Calculated properties

BeAl2S4 (space group Fd-3m), temperature: 300 | hybrid DFT (HSE06) | lattice thermal conductivity along the most conductive direction at 300 K from the Boltzmann transport equation with HSE06 15.33 W/(m K) | isotopically pure mean κL at 300 K (HSE06, BTE) 15.47 W/(m K) | fraction of the scattering of heat-carrying phonons arising from four-phonon (4ph) processes in an HSE06 Boltzmann transport calculation at 300 K 3.9 % | phonon mean-free-path at a normalised accumulated thermal conductivity of 0.5 at 300 K (Peierls–Boltzmann equation, HSE06) 53.0 nm | κL along a at 300 K (HSE06, BTE) 15.33 W/(m K) | κph,b (300 K, HSE06 BTE) 15.33 W/(m K)
NaGaO2 (space group Pna21), temperature: 300 | hybrid DFT (HSE06) | lattice thermal conductivity along the most conductive direction at 300 K from the Boltzmann transport equation with HSE06 10.76 W/(m K) | isotopically pure mean κL at 300 K (HSE06, BTE) 9.91 W/(m K) | fraction of the scattering of heat-carrying phonons arising from four-phonon (4ph) processes in an HSE06 Boltzmann transport calculation at 300 K 6.9 % | phonon mean-free-path at a normalised accumulated thermal conductivity of 0.5 at 300 K (Peierls–Boltzmann equation, HSE06) 58.4 nm | κL along a at 300 K (HSE06, BTE) 8.65 W/(m K) | κph,b (300 K, HSE06 BTE) 10.76 W/(m K)
LaAlTeO6 (space group P312), temperature: 300 | hybrid DFT (HSE06) | lattice thermal conductivity along the most conductive direction at 300 K from the Boltzmann transport equation with HSE06 9.03 W/(m K) | isotopically pure mean κL at 300 K (HSE06, BTE) 8.52 W/(m K) | fraction of the scattering of heat-carrying phonons arising from four-phonon (4ph) processes in an HSE06 Boltzmann transport calculation at 300 K 4.0 % | phonon mean-free-path at a normalised accumulated thermal conductivity of 0.5 at 300 K (Peierls–Boltzmann equation, HSE06) 30.8 nm | κL along a at 300 K (HSE06, BTE) 9.03 W/(m K) | κph,b (300 K, HSE06 BTE) 9.03 W/(m K)
β-Y2Si2O7 (space group C2/m), temperature: 300 | hybrid DFT (HSE06) | lattice thermal conductivity along the most conductive direction at 300 K from the Boltzmann transport equation with HSE06 11.45 W/(m K) | isotopically pure mean κL at 300 K (HSE06, BTE) 9.43 W/(m K) | fraction of the scattering of heat-carrying phonons arising from four-phonon (4ph) processes in an HSE06 Boltzmann transport calculation at 300 K 12.7 % | phonon mean-free-path at a normalised accumulated thermal conductivity of 0.5 at 300 K (Peierls–Boltzmann equation, HSE06) 51.4 nm | κL along a at 300 K (HSE06, BTE) 11.41 W/(m K) | κph,b (300 K, HSE06 BTE) 7.25 W/(m K) [lab value: thermal conductivity = 6.3 W/(m K) (polycrystal, 295 K, steady-state thermoreflectance)]
rutile stannic oxide, temperature: 300 | hybrid DFT (HSE06) | lattice thermal conductivity along the most conductive direction at 300 K from the Boltzmann transport equation with HSE06 61.30 W/(m K) | isotopically pure mean κL at 300 K (HSE06, BTE) 49.55 W/(m K) | fraction of the scattering of heat-carrying phonons arising from four-phonon (4ph) processes in an HSE06 Boltzmann transport calculation at 300 K 3.3 % | phonon mean-free-path at a normalised accumulated thermal conductivity of 0.5 at 300 K (Peierls–Boltzmann equation, HSE06) 83.8 nm | κL along a at 300 K (HSE06, BTE) 39.73 W/(m K) | κph,b (300 K, HSE06 BTE) 39.73 W/(m K) [lab value: thermal conductivity = 55 W/(m K) (rutile, in the basal plane)]
GaIrTeO6 (space group P42nm), temperature: 300 | hybrid DFT (HSE06) | lattice thermal conductivity along the most conductive direction at 300 K from the Boltzmann transport equation with HSE06 34.89 W/(m K) | isotopically pure mean κL at 300 K (HSE06, BTE) 30.43 W/(m K) | fraction of the scattering of heat-carrying phonons arising from four-phonon (4ph) processes in an HSE06 Boltzmann transport calculation at 300 K 4.2 % | phonon mean-free-path at a normalised accumulated thermal conductivity of 0.5 at 300 K (Peierls–Boltzmann equation, HSE06) 93.0 nm | κL along a at 300 K (HSE06, BTE) 27.44 W/(m K) | κph,b (300 K, HSE06 BTE) 27.44 W/(m K)
Al4Rh2O9 (space group P-3c1), temperature: 300 | hybrid DFT (HSE06) | lattice thermal conductivity along the most conductive direction at 300 K from the Boltzmann transport equation with HSE06 26.84 W/(m K) | isotopically pure mean κL at 300 K (HSE06, BTE) 26.56 W/(m K) | fraction of the scattering of heat-carrying phonons arising from four-phonon (4ph) processes in an HSE06 Boltzmann transport calculation at 300 K 1.4 % | phonon mean-free-path at a normalised accumulated thermal conductivity of 0.5 at 300 K (Peierls–Boltzmann equation, HSE06) 123.2 nm | κL along a at 300 K (HSE06, BTE) 26.84 W/(m K) | κph,b (300 K, HSE06 BTE) 26.84 W/(m K)
Tl2PbVO4 (space group P21/m), temperature: 300 | hybrid DFT (HSE06) (remark: without scattering by spins) | lattice thermal conductivity along the most conductive direction at 300 K from the Boltzmann transport equation with HSE06 1.27 W/(m K) | isotopically pure mean κL at 300 K (HSE06, BTE) 0.88 W/(m K) | κL along a at 300 K (HSE06, BTE) 0.94 W/(m K) | κph,b (300 K, HSE06 BTE) 1.27 W/(m K) | phonon thermal conductivity along c at 300 K from Boltzmann transport calculations with the HSE06 hybrid functional 0.46 W/(m K)
LaCu2O4 (space group C2/m), temperature: 300 | hybrid DFT (HSE06) (remark: without scattering by spins, k-mesh untested) | lattice thermal conductivity along the most conductive direction at 300 K from the Boltzmann transport equation with HSE06 15.22 W/(m K) | isotopically pure mean κL at 300 K (HSE06, BTE) 8.48 W/(m K) | κL along a at 300 K (HSE06, BTE) 15.21 W/(m K) | κph,b (300 K, HSE06 BTE) 5.04 W/(m K) | phonon thermal conductivity along c at 300 K from Boltzmann transport calculations with the HSE06 hybrid functional 5.05 W/(m K)
germanium(IV) sulfide (GeS2) (space group P42/nmc), temperature: 300 | HSE06+D3 | lattice thermal conductivity along the most conductive direction at 300 K from the Boltzmann transport equation with HSE06 36.86 W/(m K) | isotopically pure mean κL at 300 K (HSE06, BTE) 26.69 W/(m K) | fraction of the scattering of heat-carrying phonons arising from four-phonon (4ph) processes in an HSE06 Boltzmann transport calculation at 300 K 10.0 % | phonon mean-free-path at a normalised accumulated thermal conductivity of 0.5 at 300 K (Peierls–Boltzmann equation, HSE06) 52.5 nm | κL along a at 300 K (HSE06, BTE) 36.86 W/(m K) | κph,b (300 K, HSE06 BTE) 36.86 W/(m K)
4H-gallium(III) nitride (space group P63mc) | hybrid DFT (HSE06) | lattice thermal conductivity along the most conductive direction at 300 K from the Boltzmann transport equation with HSE06 186.25 W/(m K)
BaAs2O6 (space group P-31m), temperature: 300 | hybrid DFT (HSE06) | lattice thermal conductivity along the most conductive direction at 300 K from the Boltzmann transport equation with HSE06 14.90 W/(m K) | isotopically pure mean κL at 300 K (HSE06, BTE) 11.71 W/(m K) | fraction of the scattering of heat-carrying phonons arising from four-phonon (4ph) processes in an HSE06 Boltzmann transport calculation at 300 K 4.4 % | phonon mean-free-path at a normalised accumulated thermal conductivity of 0.5 at 300 K (Peierls–Boltzmann equation, HSE06) 21.7 nm | κL along a at 300 K (HSE06, BTE) 14.90 W/(m K) | κph,b (300 K, HSE06 BTE) 14.90 W/(m K)